Simulation summary

Q: What does r2SCAN give for Sr4Ni2Ti2O11 (P4/mmm)?
A: The volume is 11.9 Å³ per atom.

Task: estimate the r2SCAN result for tetragonal TiAlGe (I4_1/amd).
Answer: volume 16.0 Å³ per atom

In the lab, GeNb3S6 (P63/mcm) shows a volume of 19.47 Å³/atom (diffraction).
Q: What does PBE give for hexagonal GeNb3S6 (P6_3/mcm)?
A: The volume is 20.1 Å³ per atom.

Q: What does PBE give for tetragonal Ti2CrH6 (I4/mmm)?
A: The volume is 6.6 Å³ per atom.

Q: What does r2SCAN give for orthorhombic NaAcO2 (Pnma)?
A: The volume is 17.6 Å³ per atom.

Q: What does r2SCAN give for monoclinic LaTiOsO6 (P2/m)?
A: The volume is 13.3 Å³ per atom.

Q: What does r2SCAN+U+rVV10 give for tetragonal CoTeO4 (I4_1md)?
A: The volume is 11.1 Å³ per atom.

Q: What does r2SCAN give for hexagonal Na2LiAs (P6_3/mmc)?
A: The volume is 21.5 Å³ per atom.

Task: estimate the r2SCAN+rVV10 result for cubic cesium lithium tungstate (F-43m).
Answer: volume 21.1 Å³ per atom

Task: estimate the r2SCAN+U result for AgMnF3 (R3m).
Answer: volume 14.3 Å³ per atom

Q: What does r2SCAN give for hexagonal W4Re3B3 (P6_3mc) (spin-restricted)?
A: The volume is 12.4 Å³ per atom.

Q: What does r2SCAN+rVV10 give for orthorhombic rubidium tetrabromopalladate (Cmce)?
A: The volume is 32.9 Å³ per atom.

Q: What does r2SCAN give for cubic Fe2HfAl (Fm-3m)?
A: The volume is 14.4 Å³ per atom.

Task: estimate the r2SCAN+rVV10 result for CsAlI4 (I41/amd).
Answer: volume 52.4 Å³ per atom

Task: estimate the r2SCAN+rVV10 result for KCuAlF6 (P-421m).
Answer: volume 12.8 Å³ per atom

Experiment gives HgCl (I4/mmm) a volume of 27.35 Å³/atom (diffraction).
Q: What does r2SCAN+rVV10 give for calomel (mercurous chloride)?
A: The volume is 26.8 Å³ per atom.